First-principles data

- (100)-oriented tetragonal GeSc₂Te₄ surface (No. 119), 11.7 Å slab: PBEsol ionisation energy 4.84 eV
- (11-20)-oriented trigonal ordered In₀.₅Al₀.₅As surface (No. 156), 10.4 Å slab: LDA ionisation energy 5.24 eV
- CsCl, (001)-oriented slab, thickness ~14 Å, Ag replacing the outermost Cs atoms: optB88-vdW ionisation energy 7.25 eV
- (11-20)-oriented rhombohedral ZnSiCS surface (No. 160), 9.9 Å slab: HSE06 ionisation energy 5.48 eV
- WMoSe2Te2 (Cm), sheet, 2 layers: vdW-DF-C09 ionisation energy 4.97 eV
- (11-20)-oriented wurtzite Si₀.₅Ge₀.₅ surface (No. 186), 5.9 Å film with H-terminated surfaces: PBEsol ionisation energy 5.07 eV
- (110)-oriented β-Y₂Si₂O₇ surface, 5.4 Å slab: PBE0@PBE ionisation energy 7.85 eV
- tetragonal CdTeMoO₆ (No. 113), nanosheet, layer count 1: PBEsol ionisation energy 7.91 eV
- zinc-blende InSb (F-43m), (110) surface, 9.4 Å film: HSEsol ionisation energy 5.02 eV; vs observed: ionisation energy = 4.77 eV (single crystal, (110) face, photoelectric threshold)
- monoclinic PtSn₂S₂Se₄ (No. 8), nanosheet, layer count 1: PBE+D3(BJ) ionisation energy 5.68 eV
- (010)-oriented orthorhombic Si₂N₂O surface (No. 36), 11.0 Å slab: HSE06 ionisation energy 7.52 eV
- stishovite (SiO₂), (110)-oriented surface, 5.9 Å slab: LDA ionisation energy 8.42 eV; vs observed: SiO2 (amorphous): ionisation energy = 9.4 eV
- orthorhombic GeSe, nanosheet, layer count 1: LDA ionisation energy 4.69 eV; vs observed: GeSe (orthorhombic (GeS-type, Pnma)): ionisation energy = 5.47 eV (photoemission)
- (010)-oriented monoclinic GeSiN₂O surface (No. 9), 5.6 Å slab: HSE06@PBE ionisation energy 7.20 eV
- (11-20)-oriented trigonal ordered Sc₀.₅Ga₀.₅N surface (No. 156), 8.5 Å slab: SCAN ionisation energy 4.53 eV
- GaInO3 (R-3), (10-11) surface, 8.6 Å film: PBEsol ionisation energy 6.46 eV